copper vanadium oxide Cu2VO3 (P-1); r²SCAN+U; D_calc 5.70 g/cm3; DOS(EF) 0.031 per eV per atom
palladium telluride PdTe2 (P63mc); r2SCAN; bulk modulus B 40 GPa [measured: PdTe2 (trigonal layered CdI2-type, P-3m1): bulk modulus = 59 GPa (powder, 300 K, high-pressure XRD)]
Sn(SeO3)2 (P-3); r²SCAN+U+rVV10; mean atomic volume 14.4 Å^3/atom
As2TeS2 (Cc); optB86b-vdW; magnetization M 0.00 μ_B/atom
strontium lanthanum silicide Sr2LaSi (P21/c); r2SCAN (remark: the magnetic order is undecided); site magnetic moment (max.) 0.14 Bohr magnetons; spontaneous magnetization 0.04 T; Fermi-level spin polarization magnitude 4 %
Fe4AlGeO8 (P213); r2SCAN; D_calc 5.29 g/cm3; signed distance to the hull of all other phases (positive above) 55 meV/atom; atomization energy per atom 5.35 eV/atom
iron germanide FeGe2 (Fm-3m), (211) face; r2SCAN; specific surface energy 0.75 J m-2
W2Ge (P-1); r2SCAN; formation energy 0.13 eV/atom
Na2Ru2Ge2B (I4/mmm); r2SCAN; mean atomic volume 17.8 Å^3/atom
Ni-Rh-In compound Ni4RhIn (P3m1); r2SCAN; bulk modulus B 175 GPa
Nb2Mn4Si5 (Ibam), double counting: fixed, kelvin: 600; PBEsol+DMFT at 600 K with a fixed double counting; magnetic-ion PDOS normalized to the total DOS at the poorer DMFT gap edge (0 when the gap is absent or determined by a wide band) 0.00 %
CuSiO3 (P-1); r²SCAN+U+rVV10 (remark: the magnetic order is undecided); site magnetic moment (max.) 0.76 Bohr magnetons; spontaneous magnetization 0.00 T; E(lowest non-FM order) − E(FM) -1 meV per magnetic atom